{"compound": "ScTiN2", "space_group": "P4/mmm", "method": "PBE", "V/N [Å³/atom]": 10.5}
{"compound": "Cu2CdTiS4", "space_group": "I-42m", "system": "(100) surface, 10.9 Å film", "method": "r2SCAN", "remark": "doubtful: it includes the strain energy of another functional's geometry", "E_surf [J m⁻²]": 0.83}
{"compound": "S3 Se1 Ta1 W1", "space_group": "No. 156", "system": "neutral S-on-Se antisite defect, 24-atom supercell, referenced to the pure elements", "method": "PBE+D3(BJ)", "E_form [eV]": -0.55}
{"compound": "Fe1 Pd1 Si4", "space_group": "No. 166", "system": "neutral vacant Fe site, 24 atoms/cell", "method": "WC", "density of states N(E) averaged over approximately EF ± 0.4 eV [states/eV per atom]": 0.372}
{"compound": "Mo1 S4 Ta1", "system": "sheet", "method": "r2SCAN", "mean NN distance [Å]": 2.429, "vertical distance between the top and bottom atoms [Å]": 3.103, "a [Å]": 3.275, "unit-cell parameter b [Å]": 5.683, "average bond length from S to its 3 closest atoms [Å]": 2.439}
{"compound": "As3 Ga2 In1", "space_group": "No. 6", "system": "neutral O interstitial defect, 24-atom supercell, referenced to the pure elements", "method": "WC", "remark": "doubtful: it includes the strain energy of another functional's geometry", "E_form [eV]": -0.86}
{"compound": "ordered Mg0.5Zn0.5O", "space_group": "No. 65", "system": "(100) surface, d_slab = 7.8 Å", "method": "r2SCAN", "WF [eV]": 6.05}
{"compound": "ordered InP0.5As0.5", "space_group": "No. 31", "system": "(100) surface, d_slab = 6.4 Å", "method": "PBE", "CBM depth below vacuum [eV]": 4.44}
{"compound": "SnGeS2Se2", "space_group": "Pm", "system": "sheet, 1 layer", "method": "rev-vdW-DF2", "remark": "doubtful", "CBM depth below vacuum [eV]": 5.62}
{"compound": "Al2 Ga1 Sb3", "space_group": "No. 44", "method": "HSE06@PBE", "calculated band gap [eV]": 1.26}
{"compound": "ordered Hf0.5Zr0.5Cl4", "space_group": "No. 2", "method": "PBE+D3(BJ)", "V/N [Å³/atom]": 27.4}
{"compound": "WC-type TaN", "method": "PBE", "density of states N(E) averaged over approximately EF ± 0.2 eV [states/eV per atom]": 0.034}
{"compound": "inverse Heusler Mn2CoSi", "system": "(110) surface, d_slab = 6.0 Å", "method": "PBE", "remark": "doubtful", "calculated band gap [eV]": 0.00}
{"compound": "In1 N3 Sc1 Y1", "space_group": "No. 107", "system": "(110) surface, d_slab = 9.5 Å", "method": "PBE", "E_vac − E_VBM [eV]": 3.71}
{"compound": "As1 P1 Pd2 Sr1", "space_group": "No. 99", "method": "PET-OMat-S (machine-learned potential)", "bulk modulus B [GPa]": 80}
{"compound": "perovskite KMgF3", "system": "Rb-for-K substitution, substitution level 1/7", "method": "r2SCAN", "ΔE_sub [eV]": 0.21}
{"compound": "Bi2 Te4 Zn1", "space_group": "No. 166", "system": "sheet, N = 2 layers", "method": "rev-vdW-DF2", "directional harmonic mean hole mass ⟨1/mh*⟩⁻¹ [m₀]": 0.280}
{"compound": "Ag3 O4", "space_group": "No. 14", "method": "PBEsol", "remark": "doubtful", "density of states N(E) averaged over approximately EF ± 0.4 eV [states/eV per atom]": 0.412}
{"compound": "Br1 Mo1 Te4", "space_group": "No. 2", "system": "sheet, N = 2 layers", "method": "HSE06", "E_vac − E_VBM [eV]": 5.30}
{"compound": "ordered GaP0.5As0.5", "space_group": "No. 156", "system": "(11-20) surface, d_slab = 9.8 Å", "method": "PBE", "E_vac − E_VBM [eV]": 5.24}
{"compound": "Sn3S2Se4", "space_group": "R3", "method": "PET-OMat-S+D3(BJ) (machine-learned potential)", "ΔHf [eV/atom]": -0.43}
{"compound": "BaSrPt2Sb6", "space_group": "Amm2", "system": "(110) surface, 10.6 Å film", "method": "r2SCAN", "remark": "doubtful: it includes the strain energy of another functional's geometry", "E_surf [J m⁻²]": 0.29}
{"compound": "As1 Br1 Cl4 Mg4", "space_group": "No. 38", "method": "r2SCAN", "bulk modulus B [GPa]": 35}
{"compound": "tetragonal Pt2Si", "method": "PET-OMat-S (machine-learned potential)", "V/N [Å³/atom]": 15.7, "experimental value": "volume = 15.49 Å³/atom (diffraction)"}
{"compound": "Ge6 Pb1 Si4 Sn1", "space_group": "No. 8", "system": "(010) surface, d_slab = 12.2 Å", "method": "r2SCAN", "WF [eV]": 4.87}
{"compound": "CoAgAl2", "space_group": "P4/mmm", "system": "Cu substituting for Ag, under -3% of biaxial strain in the (001) plane (on the ordered crystal's own axes), 1 in 8", "method": "AM05", "remark": "doubtful: it includes the strain energy of another functional's geometry", "ΔE_sub [eV]": -0.11}
{"compound": "As1 Mn2 P1 S6", "space_group": "No. 8", "system": "sheet, 1-layer slab", "method": "r2SCAN", "highest spin magnetic moment among all atomic sites [μB]": 3.584}
{"compound": "Na1 Sn5", "space_group": "No. 113", "system": "Cd-for-Na substitution, substitution level 1/4", "method": "MACE-MPA-0 (machine-learned potential)", "ΔE_sub [eV]": 0.77}
{"compound": "In1 N5 Sc2 Y2", "space_group": "No. 139", "system": "(110) surface, d_slab = 7.1 Å", "method": "r2SCAN+rVV10", "calculated band gap [eV]": 0.76}
{"compound": "Ti2GaAs3", "space_group": "P-6m2", "method": "r2SCAN", "density of states N(E) averaged over approximately EF ± 0.2 eV [states/eV per atom]": 0.330}
{"compound": "Hf1 S1 Se3 Sn1", "space_group": "No. 156", "system": "Te-for-S substitution, substitution level 1/4", "method": "r2SCAN+D3(BJ)", "a [Å]": 3.773, "c-axis length [Å]": 12.50, "⟨dNN⟩ (dopant site, 3-fold coordination) [Å]": 2.866, "change in cell volume per atom [%]": 3.425}
{"compound": "Cu1 Hf1 Ru1 Ti1", "space_group": "No. 99", "method": "PBEsol", "V/N [Å³/atom]": 15.2}